We ran PET-OMAD-S (machine-learned potential) on L21 YAu₂In and found that its V/N is 20.4 Å³ per atom. In experiments on it, the volume is 20.47 Å³/atom (diffraction).

We ran LDA on zinc-blende beryllium selenide (space group F4̄3m) and found that its V/N is 16.4 Å³ per atom.

When gray tin (elemental tin) ((001) in-plane biaxial strain of -3%) is calculated with GGA-PBE, the DOS near E_F (about ±0.2 eV) is 0.084 states/eV per atom, the strain energy is 11.53 meV atom⁻¹ and the direction-averaged in-plane stress σ_ip (positive for tension) is -1.781 GPa.

When RbH (space group Fm-3m) (on the lattice of KH) is calculated with GW (G0W0@PBE), the calculated minimum direct band gap is 4.935 eV.

We ran r2SCAN+D4 on moissanite-6H (carborundum) ((112̄0) in-plane biaxial strain of +0.8%) and found that its calculated minimum direct band gap is 3.507 eV. In the lab, unstrained SiC (3C, F-43m) shows a smallest direct gap of 6.0 eV (298 K).

When TiMoN (space group R3m) is calculated with r²SCAN, the lowest zone-center optical phonon frequency (negative if imaginary) is 193.1 cm⁻¹.

We ran PET-OMAD-S (machine-learned potential) on ordered Mg₀.₂₅Cd₀.₇₅Te (space group P4̄3m) and found that its polycrystalline shear wave velocity is 1.508 km/s and its Debye temperature Θ_D from the average sound velocity is 155.9 K.

When AgAu (space group P4/mmm) is calculated with PET-OMAD-S (machine-learned potential), the polycrystalline shear wave velocity is 1.589 km/s and the Debye temperature Θ_D from the average sound velocity is 208.4 K.

We ran GGA-PBEsol on purple gold (AuAl₂) (P = 7.5 GPa) and found that its a-axis lattice constant is 5.890 Å, its mass density is 8.156 g/cm3, its average nearest-neighbor distance ⟨d_NN⟩ is 2.550 Å, its shortest Au nearest-neighbour distance is 2.550 Å, its longest Au–neighbour distance in the first coordination sphere is 2.550 Å and its relative volume change is -5.542 %. In experiments on AuAl2 (C1, Fm-3m) at ambient pressure, the density is 7.5 g/cm³. In experiments on AuAl2 (fluorite, Fm-3m) at ambient pressure, a = 6 Å (298 K).

When delta-HAlO₂ (space group Pmn2₁) ((001) in-plane biaxial strain of -1.5%) is calculated with r2SCAN+rVV10, the conduction-band effective mass is 0.40 m₀.

When K₂SrC₂O₆ (space group R3̄m) is calculated with MACE-MPA-0 (machine-learned potential), the elastic stiffness c44 is 13.31 GPa, the polycrystalline Poisson's ratio ν (Hill average) is 0.287, the speed of sound (longitudinal, polycrystalline) is 4.890 km/s, the polycrystalline shear wave velocity is 2.674 km/s and the Debye temperature Θ_D from the average sound velocity is 354.7 K.

We ran r²SCAN on fcc platinum and found that its resistivity ρ at 300 K is 10.5 micro-ohm cm. In the lab, it shows a resistivity of 9.83 μΩ cm (annealed).

When CoCuAl2 (space group Fm-3m) is calculated with r²SCAN, the bulk elastic modulus is 166 GPa.

We ran GGA-PBEsol on vanadium difluoride (space group Fm3̄m) and found that its DOS near E_F (about ±0.2 eV) is 0.654 states/eV per atom, its mean magnitude of the group velocity on the Fermi surface is 1.920 10⁵ m/s, its near-E_F spin polarization is 100 % and its maximum spin magnetic moment on a single atom is 2.371 μB.

We ran LDA on cubic trilithium antimonide (uniaxial strain ε = +1% along [111]) and found that its strain energy is 0.463 meV atom⁻¹ and its uniaxial stress (tension positive) is 1.055 GPa.

When Ta3VC2 (space group P3m1) is calculated with GGA-PBEsol, the bulk elastic modulus is 259 GPa.

We ran GGA-PBEsol on B11 TiAg (space group P4/nmm) ((001) in-plane biaxial strain of -1.5%) and found that its ε_⊥ (normal to the (001) plane) is 1.762 %.

We ran LDA (VWN) on lanthanum monoselenide (space group Fm3̄m) (at the lattice parameters of LaTe) and found that its DOS near E_F (about ±0.2 eV) is 0.811 states/eV per atom and its mean magnitude of the group velocity on the Fermi surface is 5.226 10⁵ m/s.

We ran PET-OMAD-S (machine-learned potential) on YRu₂Si₂ (space group I4/mmm) and found that its G_VRH is 72.28 GPa, its Hill-averaged Young's modulus is 186.4 GPa, its elastic stiffness c11 is 258.5 GPa, its elastic stiffness c12 is 96.65 GPa, its elastic stiffness c13 is 107.2 GPa and its elastic stiffness c33 is 198.1 GPa.

When RuNiAl2 (space group Fm-3m) is calculated with GGA-PBEsol, the V/N is 12.5 Å³ per atom.

We ran PBE+D3(BJ) on SnO2 (space group P-3m1) and found that its V/N is 13.6 Å³ per atom. In the lab, SnO2 (P42/mnm) shows a volume of 11.91 Å³/atom (diffraction).

We ran GGA-PBEsol on AgInTe2 (space group I-42d) and found that its G_VRH is 14.39 GPa, its Hill-averaged Young's modulus is 38.96 GPa, its elastic stiffness c11 is 56.06 GPa, its elastic stiffness c12 is 38.62 GPa, its elastic stiffness c13 is 38.61 GPa and its elastic stiffness c33 is 55.90 GPa.

When α-Ti (space group P63/mmc) (at 5 GPa) is calculated with GGA-PBEsol, the DOS near E_F (about ±0.2 eV) is 1.020 states/eV per atom, the mean magnitude of the group velocity on the Fermi surface is 2.666 10⁵ m/s, the G_VRH is 46.08 GPa, the Hill-averaged Young's modulus is 124.3 GPa, the elastic stiffness c11 is 198.6 GPa and the elastic stiffness c12 is 109.2 GPa. Experiment gives Ti (P63/mmc) at ambient pressure a shear modulus of 43.8 GPa (293 K). Experiment gives Ti (alpha, P63/mmc) at ambient pressure a Young's modulus of 105 GPa (polycrystal). Experiment gives Ti (hcp, P63/mmc) at ambient pressure a C12 of 92 GPa (single crystal, 298 K). Experiment gives Ti (α, hexagonal close-packed, P63/mmc) at ambient pressure a C11 of 162.4 GPa (single crystal, 298 K, adiabatic).

When alpha-ditantalum carbide (P = 9 GPa) is calculated with GGA-PBEsol, the a-axis lattice constant is 3.065 Å, the lattice parameter c is 4.874 Å, the mass density is 15.66 g/cm3, the average nearest-neighbor distance ⟨d_NN⟩ is 2.162 Å, the shortest C nearest-neighbour distance is 2.162 Å and the longest C–neighbour distance in the first coordination sphere is 2.162 Å. Measurements on Ta2C (P-3m1) at ambient pressure find a density of 15.1 g/cm³ (298 K). Measurements on Ta2C (hexagonal, P-3m1) at ambient pressure find a = 3.1, c = 4.93 Å.